First-principles data

| Compound | Space group | measured | Functional | Result |
|---|---|---|---|---|
| CsGeRbSSe₂ | C2/m, no. 12 | - | DFT-HSE06 | calculated direct gap E_g^dir 3.00 eV; calculated E_g^SOC 2.94 eV |
| BiIn₈ | I4/mmm, no. 139 | - | DFT-r2SCAN | ω_p 7.32 eV; root mean square (RMS) electron velocity on the Fermi surface 10.7 ×10⁵ m/s; ρ_0λ product 10.3 ×10⁻¹⁶ Ω m²; smallest principal plasma frequency 7.11 eV; largest principal value of ω_p 7.74 eV; figure of merit ρλ along the optimal transport axis 9.40 ×10⁻¹⁶ Ω m² |
| CaNi2In2 | C2/m | - | DFT-r2SCAN | elastic tensor component C11 92.3 GPa; elastic tensor component C12 56.5 GPa; elastic tensor component C13 56.0 GPa; elastic tensor component C22 93.3 GPa; elastic tensor component C23 52.6 GPa; elastic tensor component C33 133 GPa |
| F₂Mn₂O | P1, no. 1 | - | r2SCAN+U | energy above the convex hull 50 meV/atom; crystallographic density D_x 4.25 g/cm3 |
| Br₁₀N₅P₅ | P1̄, no. 2 | volume 25.67 Å³/atom (diffraction) | r2SCAN+rVV10 | volume per atom 26 Å³ per atom |
| Th2CoAu | P21/m | - | DFT-r2SCAN | reflectance at 450 nm 60 %; reflectance at 550 nm 60 %; reflectance at 633 nm 61 %; reflectance at 650 nm 61 % |
| BaPd₂Si | Pmmn, no. 59 | - | DFT-r2SCAN | minimum palladium–silicon bond distance d_min 2.51 Å; minimum barium–palladium bond distance d_min 3.29 Å |
| Cs₂F₁₂Mo₃Na | R3̄m, no. 166 | - | r2SCAN+U | Curie temperature 3.4 K; mean-field ordering temperature 6.3 K; paramagnetic Curie–Weiss temperature 6.3 K; bandwidth of the spin-wave dispersion 1.6 meV; spin-wave stiffness 2.0 meV Å²; micromagnetic exchange constant 0.02 pJ/m |
| La2AgPdO6 | P-1 | - | r2SCAN shifted to the HSE06 gap | calculated energy difference ΔE (absorption onset minus band gap) 0.38 eV; direct absorption onset at α = 10 μm⁻¹ 1.92 eV; α_direct at λ = 589 nm 17 per μm; ideal solar cell efficiency for a 0.5 μm thick absorber with direct absorption only 21.9 % |
| GeS₂SeY₄ | P2/m, no. 10 | - | DFT-r2SCAN | elastic tensor component C44 70.3 GPa; elastic tensor component C55 70.6 GPa; elastic tensor component C66 56.3 GPa; elastic tensor component C15 -22.5 GPa; elastic tensor component C25 21.6 GPa; elastic tensor component C35 1.3 GPa |
| Ag₂HgSnTe₄ | I4̄2m, no. 121 | - | r2SCAN+rVV10 | ⟨q_Bader⟩(Ag) 0.12 e; ⟨q_Bader⟩(Hg) 0.18 e; ⟨q_Bader⟩(Sn) 0.81 e; ⟨q_Bader⟩(Te) -0.31 e |
| Ca3MgO4 | Cmmm | - | DFT-r2SCAN | hole effective mass along c 1.3 m_e; m_h* along a 1.3 m_e; m_h* (∥ b) 2.2 m_e |
| KSnTe₂Tl | C2/m, no. 12 | - | r2SCAN+rVV10 | V_zz(Sn) -10.9 ×10²¹ V/m²; Sn quadrupolar asymmetry parameter η_Q 0.46 |
| GeI₄Sr | C2/m, no. 12 | - | r2SCAN+rVV10 | volume per atom 40 Å³ per atom |
| RbS₄Tl | P1, no. 1 | - | r2SCAN+rVV10 | enthalpy of formation -0.5 eV per atom |
| Bi₂Cs₂Rb₂Zn | R3̄m, no. 166 | - | r2SCAN with spin–orbit coupling | valence-band spin splitting 0.00 meV; VB spin-splitting coefficient α 0.00 eV Å; conduction-band spin splitting 0.00 meV; spin-splitting parameter α of the conduction band 0.00 eV Å |
| Au₃YZn₂ | P6₃/mmc, no. 194 | - | DFT-r2SCAN | mean ε2 over 800–2500 nm (interband only, no Drude term) 44 |
| MnNiTe₄ | P2/m, no. 10 | - | r2SCAN+rVV10 | magnetic moment per atom 0.6 μB/atom |
| Cl₄InK₂Na | P2/m, no. 10 | - | r2SCAN+rVV10 | average electron effective mass 0.75 m_e |
| AgCu₃Zn₂ | C2/m, no. 12 | - | DFT-r2SCAN | ω_p 8.05 eV; root mean square (RMS) electron velocity on the Fermi surface 11.4 ×10⁵ m/s; ρ_0λ product 8.99 ×10⁻¹⁶ Ω m²; smallest principal plasma frequency 7.23 eV; largest principal value of ω_p 8.85 eV; figure of merit ρλ along the optimal transport axis 7.78 ×10⁻¹⁶ Ω m² |
| Al₂HfNi | P4/mmm, no. 123 | - | DFT-r2SCAN | optical dielectric constant (real part, 633 nm) -0.28; absorptive part ε_2 of the complex permittivity for 633 nm light 18 |
| AmCs₂F₈ | I4/mmm, no. 139 | - | DFT-HSE06 | calculated direct gap E_g^dir 2.52 eV |
| AgBaF₄ | Cmcm, no. 63 | - | DFT-r2SCAN | volume per atom 17 Å³ per atom |
| Sr2CaYTe4 | P2/m | - | r2SCAN+rVV10 | V_zz(Ca) 0.19 ×10²¹ V/m²; Ca quadrupolar asymmetry parameter η_Q 0.37; magnitude of e²qQ/h at the Ca site 0.187 MHz; highest Ca NQR frequency 0.039 MHz; V_zz(Y) -0.31 ×10²¹ V/m²; Y quadrupolar asymmetry parameter η_Q 0.15 |